Calculated properties

Crystal  Space group  System  experiment  Method  Volume [A^3/atom]
HfTi$_{2}$SiO$_{8}$  #35  -  -  DFT (PBEsol)  10.2
D022 VAl3  I4/mmm  -0.8% uniaxial strain along [100]  -  DFT (PBEsol)  14.3
Zr3Pd4As4  I-42m  -  -  DFT (PBEsol)  19.8
LuZrTi$_{2}$P$_{2}$  #107  -0.75% biaxial strain in the (001) plane  -  DFT (r2SCAN)  16.9
PbGe$_{3}$O$_{8}$  #148  -  -  MACE-MPA-0 (machine-learned potential)  10.1
Cd3HgSSe3  Pm  -  -  hybrid DFT (HSE06)  28.3
In$_{4}$AlN$_{2}$Sb$_{3}$  #160  -  -  MS0  25.2
BaLa$_{2}$Se$_{3}$  #164  -  -  r2SCAN+SOC  30.7
LiSr$_{2}$NTe  #123  -  -  SevenNet-l3i5 (machine-learned potential)  24.3
Ta3W2Ti  Cmm2  -  -  r2SCAN+rVV10  17.0
TiNbPd$_{2}$  #123  -  -  rMS-RPBEl  15.7
Hf$_{2}$Zr$_{2}$C  #164  -  -  hybrid DFT (HSE06)  19.3
LaLuIr4B4N2  Cmmm  -  -  DFT (PBEsol)  12.3
CdS  #136  -1.2% uniaxial strain along [110]  unstrained CdS (F-43m): volume = 24.81 Å³/atom (diffraction)  r2SCAN+D4  26.2
LaAgSb  #187  -  -  DFT (PBEsol)  26.1
RbLiZnSe$_{2}$  #119  -  -  r2SCAN+D3(BJ)-ATM  23.8
Ag3Hg2In3Te8  P-4  -  -  DFT (r2SCAN)  34.4
YAu4In  Cmmm  -  -  hybrid DFT (HSE06)  19.7
ordered CdS$_{0.8}$Te$_{0.2}$  #119  -  -  DFT (PBEsol)  26.4
HfSe  #194  -  -  DFT (PBEsol)  18.7
VW$_{3}$Se$_{7}$Te  #156  -  -  r2SCAN+D3(BJ)  21.0
AgIn$_{2}$AsS$_{2}$  #119  -  -  DFT (PBEsol)  25.3
Ca$_{4}$MgTe$_{5}$  #71  -  -  DFT (PBEsol)  30.1
Cu$_{2}$ZnSnS$_{3}$Se  #1  -1% uniaxial strain along [010]  -  DFT (r2SCAN)  20.5